First-principles data

trigonal CsBiCdCl₆ [P312]; the Bethe-Salpeter equation (on r2SCAN's bands, from G0W0's gap); theoretical lowest dipole-allowed excitonic transition energy (using the G_0W_0 gap) 5.03 eV
NaSnF3 [R3c]; DFT (PBEsol); crystallographic density Dx 3.93 g/cm^3
monoclinic Ca(OH)I [C2/m]; r2SCAN+rVV10; ΔEf -2.03 eV per atom
AgHgGaSe3 [C2221]; r2SCAN+D4; energy relative to the most stable decomposition products 4 meV/atom
tetragonal PdAgAl₄ [P4/mmm]; r2SCAN, from the optical spectrum; intraband plasma energy ħω_p 8.01 eV
CaBi [P63/mmc]; DFT (PBE); net spin moment 0.00 μB/atom
γ-SnF2 [P41212]; r2SCAN+rVV10; highest Γ-point phonon frequency without LO–TO splitting 448 cm-1; position of the strongest Raman peak between 120 and 400 cm⁻¹ 368 cm-1; Raman scattering efficiency of the strongest peak in the 120–400 cm⁻¹ range 104.5 10⁻⁹ per cm and steradian; Raman efficiency summed over all non-longitudinal modes between 120 and 400 cm⁻¹ 155.8 10⁻⁹ per cm and steradian; integrated intensity of the strongest Raman peak between 120 and 400 cm⁻¹ relative to the whole spectrum 27 %
trigonal Y₃Pd₂Pt₄In₃ [P3̄m1], wavelength: 633, thickness: 10; DFT (PBEsol); color coordinate b* 28; CIELAB chroma C*ab 32; solar absorption efficiency of a flat surface 31 %; visible light transmission (VLT) at 10 nm film thickness 59 %; photon-energy span of the hyperbolic band 0.00 eV; polarization contrast in reflectance at 633 nm 2 points
Na7(HPO4)2(PO4) [Pmn21]; DFT (PBEsol); average volume per atom 13.2 Å³ per atom
orthorhombic NaNH₂ [Pmmn]; HSE06 hybrid DFT; theoretical direct gap Eg^dir 3.64 eV
potarite (PdHg); r2SCAN+rVV10; theoretical VBM–CBM gap 0.00 eV
LiSbS2 [P4/mmm]; HSE06 hybrid DFT; average volume per atom 19.6 Å³ per atom
Ru2NbAl [Fm-3m]; r2SCAN meta-GGA; crystallographic density Dx 9.18 g/cm^3; energy relative to the most stable decomposition products -194 meV/atom; cohesive energy Ec 6.40 eV per atom; DOS at the Fermi level 0.04 per eV per atom
tetragonal Sc₂Ru [I4/mmm]; DFT (PBEsol); crystallographic density Dx 5.50 g/cm^3; DOS at the Fermi level 0.24 per eV per atom
tetragonal LiMgBN₂ [I4̄m2]; r2SCAN meta-GGA; average volume per atom 12.6 Å³ per atom
tetragonal Ba₂HfTe₂Se₂ [I4/mmm]; r2SCAN+rVV10 (remark: without LO-TO splitting); top zone-centre optical mode 224 cm-1
orthorhombic ordered Rb₀.₅Li₀.₅Br [Cmc2₁]; r2SCAN meta-GGA; net spin moment 0.00 μB/atom
HgF2 [Pnma]; HSE06 hybrid DFT; theoretical VBM–CBM gap 2.66 eV
Ga3O3(BO3) [P63/m]; r2SCAN meta-GGA; mh* along the heaviest direction 8.37 m₀; vertical energy spacing from the valence band edge to the next band below 0.16 eV; minimum interband spacing to the next-higher band over near-edge electron states 2.49 eV; minimum splitting between the top two valence bands near the VBM 0.01 eV; magnitude of the exchange splitting of the conduction band edge 0.00 eV; depth of the highest opposite-spin valence state below the valence band maximum 0.00 eV
bismite (Bi₂O₃); r2SCAN meta-GGA; electronic part of the relative permittivity (εel) 5.92; lowest zone-center optical phonon frequency 38 cm-1; highest phonon frequency at Γ with the non-analytical term correction 568 cm-1
orthorhombic TlCa₂BiTe₄ [Cmmm]; r2SCAN, of the electrons alone; n_max − n_min 0.244; refractive index 3.814
MoGa4 [Im-3m]; r2SCAN meta-GGA; ΔEf -0.17 eV per atom
rhombohedral SrSn₂As₂ [R3̄m]; DFT (PBE); average volume per atom 28.8 Å³ per atom; vs lab value: volume 27.27 Å³/atom (diffraction)
rhombohedral Li₂ZnTeSe [R3m]; DD-r2SCANH with spin-orbit coupling; DD-r2SCANH minimum direct gap minus fundamental gap 0.00 eV